How well do first-principles methods describe Ta2PdSe6 (C2/m)?

Band gap. Calculations give 0.00 eV with rev-vdW-DF2, 0.00 eV with vdW-DF-cx, 0.00 eV with PBE+D3(BJ), 0.00 eV with optB88-vdW, 0.00 eV with LDA, 0.00 eV with HSE06, 0.00 eV with r2SCAN+D3(BJ), 0.00 eV with r2SCAN+rVV10, 0.00 eV with GGA-PBE, 0.00 eV with optB86b-vdW, 0.00 eV with optPBE-vdW and 0.00 eV with GGA-PBEsol. Measurements give 0 eV (a metal, no gap).